Computed values

We ran DFT-r2SCAN on RaCd2As2 (P-3m1, trigonal) and found that its lattice constant a is 4.580 Å, its lattice constant c is 7.943 Å, its density is 6.912 g/cm³ and its mean distance to the nearest neighbour is 2.895 Å.
We ran DFT-r2SCAN on alpha-Ga4GeO8 and found that its lattice constant a is 12.22 Å, its lattice constant b is 3.003 Å, its lattice constant c is 9.400 Å, its density is 5.645 g/cm³, its mean distance to the nearest neighbour is 1.850 Å and its β of the conventional cell is 125.1 °. Measurements on it find a = 12.169, b = 3.005, c = 9.414 Å (diffraction, on the paper's own axes).
We ran r2SCAN+D3(BJ) on VNO2F6 (Cmmm, orthorhombic) and found that its lattice constant a is 6.699 Å, its lattice constant c is 5.406 Å, its density is 2.850 g/cm³ and its mean distance to the nearest neighbour is 1.580 Å.
We ran DFT-r2SCAN on MoSi5C6 (P3m1) and found that its lattice constant a is 3.090 Å, its lattice constant c is 15.62 Å, its density is 3.968 g/cm³ and its mean distance to the nearest neighbour is 1.897 Å.
We ran DFT-r2SCAN on Al2ZrO5 (Cmcm) (-1% biaxial strain in the (001) plane) and found that its lattice constant a is 3.596 Å, its lattice constant b is 9.440 Å, its lattice constant c is 10.42 Å, its density is 4.228 g/cm³, its mean distance to the nearest neighbour is 1.872 Å and its shortest distance from O to its first shell of neighbours is 1.807 Å.
When N2SeS2O2 (C2/c, monoclinic) (at 2 gigapascals) is calculated with r2SCAN+D3(BJ), the lattice constant a is 15.90 Å, the lattice constant b is 4.306 Å, the lattice constant c is 6.560 Å, the density is 3.041 g/cm³, the mean distance to the nearest neighbour is 1.536 Å and the shortest distance from Se to its first shell of neighbours is 1.809 Å.
We ran DFT-r2SCAN on GeSiO4 (Cmmm) (+1% biaxial strain in the (001) plane) and found that its lattice constant a is 6.108 Å, its lattice constant b is 6.174 Å, its lattice constant c is 2.761 Å, its density is 5.255 g/cm³, its mean distance to the nearest neighbour is 1.811 Å and its shortest distance from Ge to its first shell of neighbours is 1.854 Å.
We ran DFT-r2SCAN on fluorite-type PtAl2 (Fm-3m) (+2.4% uniaxial strain along [111]) and found that its lattice constant a is 5.920 Å, its density is 7.979 g/cm³, its mean distance to the nearest neighbour is 2.556 Å, its shortest distance from Al to its first shell of neighbours is 2.556 Å, its longest distance from Al to its first shell of neighbours is 2.585 Å and its mean transverse strain is -0.830 %. In the lab, unstrained PtAl2 (anti-CaF2 type, Fm-3m) shows a = 5.912 Å (powder XRD with LaB6 standard). In the lab, unstrained PtAl2 (Fm-3m) shows a density of 7.963 g/cm³ (X-ray).
When AgAlO2 (Pna2_1, orthorhombic) is calculated with DFT-HSE06, the lattice constant a is 5.451 Å, the lattice constant b is 6.976 Å, the lattice constant c is 5.406 Å, the density is 5.391 g/cm³, the mean distance to the nearest neighbour is 1.910 Å and the mean distance from O to its 2 nearest neighbours is 1.761 Å. In the lab, it shows a = 5.431, b = 6.98, c = 5.375 Å (diffraction, on the paper's own axes).
We ran DFT-r2SCAN on ScAu2Zn (Fm-3m, cubic) and found that its lattice constant a is 6.526 Å, its density is 12.05 g/cm³ and its mean distance to the nearest neighbour is 2.826 Å.
When Zr3SSeTe4 (P3m1) is calculated with r2SCAN+rVV10, the lattice constant a is 3.898 Å, the lattice constant c is 19.66 Å, the density is 5.746 g/cm³, the mean distance to the nearest neighbour is 2.782 Å, the shortest distance from S to its first shell of neighbours is 2.576 Å and the longest distance from S to its first shell of neighbours is 2.576 Å.
We ran DFT-r2SCAN on Ba4Hf3TiO12 (Amm2) and found that its lattice constant a is 16.44 Å, its lattice constant b is 5.881 Å, its lattice constant c is 5.899 Å, its density is 7.715 g/cm³ and its mean distance to the nearest neighbour is 2.191 Å.
When In7AlAs8 (R3m) is calculated with DFT-r2SCAN, the lattice constant a is 4.281 Å, the lattice constant c is 83.94 Å, the density is 5.347 g/cm³ and the mean distance to the nearest neighbour is 2.605 Å.
When Cu2HgGeSSe3 (Cm, monoclinic) is calculated with DFT-r2SCAN, the lattice constant a is 8.076 Å, the lattice constant b is 8.104 Å, the lattice constant c is 6.766 Å, the density is 6.218 g/cm³, the mean distance to the nearest neighbour is 2.362 Å and the β of the conventional cell is 126.2 °.
When Sc2N (R-3m) is calculated with r2SCAN+D3(BJ), the lattice constant a is 3.206 Å, the lattice constant c is 31.97 Å, the density is 3.639 g/cm³ and the mean distance to the nearest neighbour is 2.217 Å.
We ran r2SCAN+D3(BJ) on TaF4 (I4/mmm) and found that its lattice constant a is 4.065 Å, its density is 6.551 g/cm³, its mean distance to the nearest neighbour is 1.942 Å, its shortest distance from F to its first shell of neighbours is 1.881 Å and its longest distance from F to its first shell of neighbours is 2.032 Å.
We ran DFT-HSE06 on CaBi2O6 (P-31m, trigonal) ((0001) biaxial strain, ε = -1%) and found that its lattice constant a is 5.448 Å, its lattice constant c is 5.099 Å, its density is 7.018 g/cm³, its mean distance to the nearest neighbour is 2.123 Å, its shortest distance from Ca to its first shell of neighbours is 2.417 Å and its longest distance from Ca to its first shell of neighbours is 2.417 Å.
When SrPd2Sb (R-3m, rhombohedral) is calculated with DFT-r2SCAN, the lattice constant a is 4.612 Å, the lattice constant c is 15.53 Å, the density is 7.351 g/cm³ and the mean distance to the nearest neighbour is 2.800 Å.
When HfPt2Au (I4/mmm) (+1% biaxial strain in the (001) plane) is calculated with DFT-r2SCAN, the lattice constant a is 4.107 Å, the lattice constant c is 7.972 Å, the density is 18.91 g/cm³, the mean distance to the nearest neighbour is 2.862 Å, the shortest distance from Au to its first shell of neighbours is 2.862 Å and the longest distance from Au to its first shell of neighbours is 2.904 Å.
We ran DFT-r2SCAN on Rh3NiGa2 (P-3m1) and found that its lattice constant a is 4.206 Å, its lattice constant c is 5.152 Å, its density is 10.66 g/cm³ and its mean distance to the nearest neighbour is 2.541 Å.
When Ni3Ga2Al (P4/mmm, tetragonal) is calculated with DFT-r2SCAN, the lattice constant a is 2.878 Å, the lattice constant c is 8.582 Å, the density is 8.000 g/cm³, the mean distance to the nearest neighbour is 2.486 Å and the mean distance from Al to its 8 nearest neighbours is 2.483 Å.
We ran DFT-r2SCAN on SrIr2B2 (Fddd, orthorhombic) and found that its lattice constant a is 6.064 Å, its lattice constant b is 9.418 Å, its lattice constant c is 10.71 Å, its density is 10.72 g/cm³ and its mean distance to the nearest neighbour is 2.299 Å. In experiments on SrIr2B2 (Fddd), a = 10.723 Å (on the paper's own axes).
We ran DFT-r2SCAN on NiSnSb (Pmn2_1, orthorhombic) and found that its lattice constant a is 3.504 Å, its lattice constant b is 5.469 Å, its lattice constant c is 6.505 Å, its density is 7.969 g/cm³ and its mean distance to the nearest neighbour is 2.550 Å.
When Sc3In3Al2N8 (P2/m, monoclinic) (uniaxially strained by -3% along [010]) is calculated with DFT-r2SCAN, the lattice constant a is 5.495 Å, the lattice constant b is 6.133 Å, the lattice constant c is 5.542 Å, the density is 6.118 g/cm³, the mean distance to the nearest neighbour is 2.162 Å and the shortest distance from Al to its first shell of neighbours is 2.090 Å.